DFT results

At the HSEsol level, Mg4Nb2O9 (P-3c1, No. 165) shows a volume per atom of 10.5 Å³/atom. As measured, Mg4Nb2O9 (P-3c1) has a volume of 10.79 Å³/atom (diffraction).

At the LDA level, tetrapotassium hexaniobate (K4Nb6O17) (Pna21, No. 33) shows a calculated minimum vertical gap between the valence and conduction bands of 2.93 eV. In experiments on K4Nb6O17 (Pna21), the band gap is 3.3 eV (layered photocatalyst).

At the vdW-DF3-opt2 level, AgBiP2Se6 (R-3) shows a lattice parameter a of 6.674 Å and a cell length c of 39.294 Å. When it is measured, a = 6.652, c = 39.615 Å (single crystal, 298 K, single-crystal X-ray diffraction).

According to r2SCAN+rVV10 with independent particles and r2SCAN+rVV10's gap, at 589 nm, CsCl-type TlBr (Pm-3m) (on the r2SCAN+rVV10 structure) has a real part of the refractive index of 2.69 and an optical birefringence of 0.000. Experiment gives it a refractive index of 2.418 (cubic, at 589 nm).

At the r2SCAN+D3 level, bismuth zinc oxyborate (Bi2ZnB2O7) (Pba2, No. 32) shows a static dielectric constant κ of 19.2. Measurements on it find a static permittivity of 18.5 (orthorhombic, single crystal, 298 K, component eps22, constant stress).

At the G0W0@r2SCAN level, scheelite strontium tungstate (r2SCAN-optimized structure) shows a calculated minimum vertical gap between the valence and conduction bands of 7.16 eV.

According to DD-RSH-CAM with r2SCAN's spin-orbit coupling, Cs5P5Se12 (P-4) (on the r2SCAN+rVV10 structure) has a calculated bandgap energy of 2.90 eV. When it is measured, the optical gap is 2.17 eV (approximate absorption edge).

According to vdW-DF2, IrGe (Pnma) has a lattice parameter a of 5.715 Å, a b-axis length of 3.828 Å and a cell length c of 6.582 Å. Measurements on IrGe (Pnma) find a = 5.611, b = 3.49, c = 6.281 Å (diffraction, on the paper's own axes).

At the mTASK level, pyrite FeS2 (Pa-3) (on the r2SCAN structure) shows a calculated bandgap energy of 1.23 eV.

At the r2SCANh level, C15 ZrFe2 (Fd-3m, No. 227) shows a volume per atom of 15.4 Å³/atom. Measurements on ZrFe2 (Fd-3m) find a volume of 14.83 Å³/atom (diffraction).

At the PBEsol+U level, NaCl-type samarium monotelluride (4f electrons treated as valence) shows a lattice parameter a of 6.508 Å. In experiments on it, a = 6.593 Å (NaCl type, powder, 300 K, X-ray diffraction).

At the r2SCAN level, barium nickel tantalate (Ba3NiTa2O9) (P-3m1, No. 164) shows a volume per atom of 13.6 Å³/atom. As measured, it has a volume of 13.53 Å³/atom (diffraction).

According to MS2, BaCuTeF (P4/nmm, No. 129) has a heat of formation of -1.96 eV/atom.

At the PET-MAD, Reuss's bound at 300 K, on a structure that the potential relaxed and DFT didn't level, antifluorite Na2S (Fm-3m) shows a bulk modulus B0 of 27 GPa. In the lab, it shows a bulk modulus of 49.4 GPa (antifluorite, isothermal, literature value used as model input).

According to PET-MAD (a learned potential that was trained on r2SCAN), at its own relaxed structure and not DFT's, iridium disulfide (IrS2) (Pnma, No. 62) has a volume per atom of 16.9 Å³/atom. When IrS2 (Pnma) is measured, the volume is 16.54 Å³/atom (diffraction).

At the r2SCAN+rVV10 with independent particles and G0W0's gap, where absorption reaches 1 per μm level, chalcopyrite zinc tin arsenide (based on the r²SCAN-rVV10 crystal structure) shows a calculated optical energy gap of 0.75 eV. As measured, it has a band gap of 0.7 eV.

At the r2SCAN level, lutetium monosilicide (LuSi) (Cmcm, No. 63) shows a lattice parameter a of 4.131 Å, a b-axis length of 10.230 Å and a cell length c of 3.748 Å. Experiment gives LuSi (Cmcm) a = 4.15, c = 3.75 Å (on the paper's own axes).

At the optB88-vdW level, cubic strontium fluoride (Fm-3m, No. 225) shows a calculated bandgap energy of 6.79 eV.

At the HSE06+D3 level, cubic iron germanide shows a net magnetization of 1.16 μB/atom. Experimentally, it has a saturation moment per atom of 0.5 μB (B20, bulk, field-saturated helimagnet).

According to LAK, hexagonal Pd2Ge has a net magnetization of 0.00 μB/atom.

At the LAK level, TiBe12 (I4/mmm) shows a lattice parameter a of 7.333 Å and a cell length c of 4.167 Å. Experimentally, it has a = 7.376, c = 4.2 Å (powder, 303 K, X-ray diffraction).

According to DD-RSH-CAM with spin-orbit coupling, In2BP3O12 (P63/m, No. 176) (r2SCAN-optimized structure) has a calculated minimum vertical gap between the valence and conduction bands of 8.67 eV.

At the vdW-DF-cx level, Nb5Ge3 (I4/mcm, No. 140) shows a volume per atom of 16.4 Å³/atom.

According to r2SCAN0, bismuthinite (bismuth sulfide) (Pnma, No. 62) (remark: without LO-TO splitting) has a highest phonon wavenumber at q = 0 (without LO–TO splitting) of 325 1/cm.

At the optB86b-vdW level, zinc-blende CdSe (F-43m) shows a volume per atom of 28.9 Å³/atom. Experiment gives CdSe (P63mc) a volume of 28.05 Å³/atom (diffraction).

At the r2SCAN+D4 level, heazlewoodite (nickel subsulfide) shows a volume per atom of 13.0 Å³/atom. When Ni3S2 (R32) is measured, the volume is 13.50 Å³/atom (diffraction).

At the PBE+U level, CoPS3 (C2/m) shows a spin moment per Co atom of 2.50 μ_B. Measurements on it find an ordered moment of 3.4 μB (monoclinic layered van der Waals, for Co, neutron diffraction).

At the vdW-DF-cx level, MoSi2-type Hf2Cu shows a volume per atom of 18.1 Å³/atom. In experiments on it, the volume is 18.64 Å³/atom (diffraction).

At the LAK level, Nd3Ni13B2 (P6/mmm) shows a heat of formation of -0.25 eV/atom.

According to r2SCAN, NaV2O4 (C2/c, No. 15) has a heat of formation of -2.54 eV/atom.

According to PBEsol, Cs2Hg3S4 (Ibam, No. 72) has a lattice parameter a of 6.306 Å, a b-axis length of 11.544 Å and a cell length c of 14.209 Å. Experiment gives it a = 6.278, b = 11.601, c = 14.431 Å (293 K, diffraction, on the paper's own axes).

According to PBEsol, Na2ZnGe2S6 (Cc, No. 9) has a heat of formation of -0.72 eV/atom.